Simulation summary

Q: What does MACE-MPA-0 (machine-learned potential) give for LiZnCdGaSe4 [I-4]?
A: The volume per atom is 25.4 Å³ per atom.

Task: estimate the PBEsol result for NdSBr [P21/c].
Answer: formation energy from the elements -2.08 eV/atom

Task: estimate the PBEsol result for HfSi3Ge3C7 [Cm].
Answer: mixing energy relative to HfSi6C7 and HfGe6C7 in the Imm2 structure 3.504 meV atom⁻¹

Q: What does r2SCAN give for VMnCoSi (1 1 0) [F-43m] (5.9 Å thin film) (remark: doubtful)?
A: The workfunction is 4.59 eV.

Task: estimate the PET-OMat-S (machine-learned potential) result for RuPt (11-20) [R-3m] (4.1 Å thin film).
Answer: surface energy 2.32 J m-2

Task: estimate the HSE06 result for the neutral point defect V_As (site 4 of 6) in InAl3PAs3 [P3m1] (periodic cell with 48 atoms) (remark: doubtful).
Answer: net μ_spin per cell 1 Bohr magnetons

Task: estimate the PBEsol result for the (100) surface of ThCo2P2 [P4/nmm] (8.0 Å film).
Answer: mean distance to the closest neighbouring atom 2.324 Å, slab thickness between the outermost nuclei 6.379 Å and min. internuclear distance 2.173 Å

Task: estimate the PBEsol result for the (100) surface of BeZn3S4 [I-42m] (13.1 Å film).
Answer: E_vac − E_CBM 5.01 eV

Task: estimate the EAM (force field) result for TaMo6 [R-3m].
Answer: elastic stiffness c44 119.6 GPa, Voigt-Reuss-Hill Poisson ratio ν_VRH 0.305, polycrystalline P-wave velocity 6.044 km s⁻¹, v_t (polycrystal) 3.200 km s⁻¹ and Debye temperature Θ_D from the average sound velocity 423.5 K

Task: estimate the PBEsol result for a neutral Mg vacancy in MgZn2O3 [P-3m1] (24-atom cell, from the pure elements) (remark: doubtful).
Answer: ΔE_f 7.02 eV

Q: What does r2SCAN give for YCuSi (11-20) [P-6m2] (8.1 Å thin film)?
A: The surface energy is 1.67 J m-2.

Task: estimate the PBEsol result for Rh2Zn4GeSi (11-20) [P-6m2] (6.1 Å thin film) (remark: doubtful: the cells may differ in a second way, such as a distortion that only some of them made, so their differences needn't come from the stated change).
Answer: density of states within about 0.2 eV of the Fermi energy 0.472 states/eV per atom

Q: What does PBEsol give for Ag2HgI4 (1 0 1) [I-42m] (17.0 Å thin film)?
A: The surface energy is 0.11 J m-2.

Task: estimate the optB88-vdW result for the point defect Sn_Bi in SrBi2Al2O7 [R32] (1-in-8 replacement) (remark: doubtful: it includes the strain energy of another functional's geometry).
Answer: substitutional energy 0.16 eV

Task: estimate the r²SCAN+SOC result for the point defect Al_Ge in LaIr2SnGe [P4/nmm] (1-in-8 replacement) (remark: doubtful: it includes the strain energy of another functional's geometry).
Answer: substitutional energy -0.20 eV

Task: estimate the r²SCAN+SOC result for the point defect Cd_Zn in MgZnSn [Cmc21] (1-in-8 replacement) (remark: doubtful: it includes the strain energy of another functional's geometry).
Answer: substitutional energy 0.23 eV

Task: estimate the LDA result for the point defect Pb_Ga in beta-CuGaO2 (1-in-8 replacement).
Answer: net μ_spin per cell 0.999 Bohr magnetons and maximum atom-resolved spin moment 0.267 Bohr magnetons

Q: What does MS-PBEl give for the neutral point defect V_C (site 2 of 2) in Ti5C4O [R-3m] (periodic cell with 40 atoms)?
A: The density of states within about 0.4 eV of the Fermi energy is 0.317 states/eV per atom.

Task: estimate the PBEsol result for the point defect Si_P in CaAg4P2 [Cmmm] (8.33% Si doping).
Answer: density of states within about 0.4 eV of the Fermi energy 0.243 states/eV per atom

Q: What does SevenNet-0 (machine-learned potential) give for CaSn2 (11-20) [R-3m] (4.4 Å thin film)?
A: The surface energy is 0.50 J m-2.

Q: What does EAM (force field) give for Pd2Au8Ag [C2/m]?
A: The volume per atom is 16.5 Å³ per atom.

Task: estimate the r²SCAN+SOC result for RhCu4Zn5 (1 0 1) [P4/mmm] (11.6 Å thin film).
Answer: workfunction 4.30 eV

Task: estimate the r²SCAN+SOC result for Si6C [R3m].
Answer: density of states within about 0.4 eV of the Fermi energy 0.068 states/eV per atom

Task: estimate the HSEsol result for NaAuC2 [P4/mmm].
Answer: theoretical band gap 1.96 eV

Q: What does PBEsol give for the (110) surface of ScRuIn [I4mm] (9.5 Å film)?
A: The theoretical band gap is 0.00 eV.

Q: What does HSE06 give for Ba2InSbSe5 [P21]?
A: The theoretical width of the largest electronic gap close to E_F is 1.433 eV and the theoretical gap between the highest occupied and lowest unoccupied levels is 1.433 eV.
In experiments on Ba2InSbSe5 (Cmc21), the optical gap is 1.92 eV (at an unstated temperature).

Q: What does r²SCAN+rVV10 give for the point defect Sn_Pt in Pt2CuAl [P4/mmm] (1-in-16 replacement)?
A: The density of states within about 0.4 eV of the Fermi energy is 0.269 states/eV per atom.

Task: estimate the r²SCAN+rVV10 result for Bi substituting for W (next to 4 Mo and 4 W) in TaW3Mo2 [P4/mmm] (1 in 12).
Answer: density of states within about 0.4 eV of the Fermi energy 0.526 states/eV per atom

Task: estimate the PBEsol result for a (110) film of HfTiCu (about 11 Å thick, with Pd for the outermost Cu).
Answer: theoretical band gap 0.00 eV

Q: What does r2SCAN give for a neutral N-on-Ni antisite in W3Ni2N [P4132] (24-atom cell)?
A: The density of states within about 0.4 eV of the Fermi energy is 0.547 states/eV per atom.

Task: estimate the r2SCAN result for Mg2CdZnO4 (11-20) [P3m1] (5.0 Å thin film).
Answer: ionization energy 5.70 eV

Task: estimate the PBEsol result for YScIn2N4 [P21/m].
Answer: theoretical width of the largest electronic gap close to E_F 1.177 eV and theoretical gap between the highest occupied and lowest unoccupied levels 1.177 eV